{"compound": "TaNiGe", "space_group": "P4/nmm", "method": "PBE", "mass density [g/cm^3]": 10.93, "average nearest-neighbor distance ⟨d_NN⟩ [angstrom]": 2.507, "unit-cell parameter a [angstrom]": 3.841, "cell length c [angstrom]": 6.434, "mean Ni-site bond distance (CN = 9) [angstrom]": 2.684}
{"compound": "CaBe2As2", "space_group": "P-3m1", "method": "LDA", "mass density [g/cm^3]": 4.112, "average nearest-neighbor distance ⟨d_NN⟩ [angstrom]": 2.411, "unit-cell parameter a [angstrom]": 3.816, "cell length c [angstrom]": 6.659, "mean Ca-site bond distance (CN = 6) [angstrom]": 2.881, "expt.": "a = 3.876 Å (Guinier powder X-ray diffraction)"}
{"compound": "Ag3Ga", "space_group": "Pm-3m", "method": "PBEsol", "mass density [g/cm^3]": 9.969, "average nearest-neighbor distance ⟨d_NN⟩ [angstrom]": 2.851, "unit-cell parameter a [angstrom]": 4.031, "mean Ag-site bond distance (CN = 12) [angstrom]": 2.851}
{"compound": "ordered Ta0.75Nb0.25Ir2", "space_group": "P3m1", "method": "PBEsol", "mass density [g/cm^3]": 19.19, "average nearest-neighbor distance ⟨d_NN⟩ [angstrom]": 2.618, "unit-cell parameter a [angstrom]": 5.126, "cell length c [angstrom]": 8.265, "mean Ir-site bond distance (CN = 6) [angstrom]": 2.563}
{"compound": "Mg4Sn3SiAs8", "space_group": "P3m1", "method": "PBE", "mass density [g/cm^3]": 4.061, "average nearest-neighbor distance ⟨d_NN⟩ [angstrom]": 2.523, "unit-cell parameter a [angstrom]": 8.545, "cell length c [angstrom]": 6.988, "mean distance between the As site and its first-shell neighbors [angstrom]": 2.569}
{"compound": "chalcopyrite copper gallium telluride", "method": "PBEsol", "mass density [g/cm^3]": 6.014, "average nearest-neighbor distance ⟨d_NN⟩ [angstrom]": 2.568, "unit-cell parameter a [angstrom]": 5.989, "cell length c [angstrom]": 11.96, "mean Cu-site bond distance (CN = 4) [angstrom]": 2.543, "expt.": "density = 5.99 g/cm³ (chalcopyrite), a = 6.013, c = 11.93 Å (chalcopyrite, 298 K)"}
{"compound": "ReWMo2S8", "space_group": "P-6m2", "method": "PBE+D3(BJ)", "mass density [g/cm^3]": 6.605, "average nearest-neighbor distance ⟨d_NN⟩ [angstrom]": 2.400, "unit-cell parameter a [angstrom]": 3.146, "cell length c [angstrom]": 24.00, "mean Re-site bond distance (CN = 6) [angstrom]": 2.396}
{"compound": "NbMo2TaS8", "space_group": "P-6m2", "method": "PBE+D3(BJ)", "mass density [g/cm^3]": 5.561, "average nearest-neighbor distance ⟨d_NN⟩ [angstrom]": 2.433, "unit-cell parameter a [angstrom]": 3.226, "cell length c [angstrom]": 23.93, "mean Ta-site bond distance (CN = 6) [angstrom]": 2.451}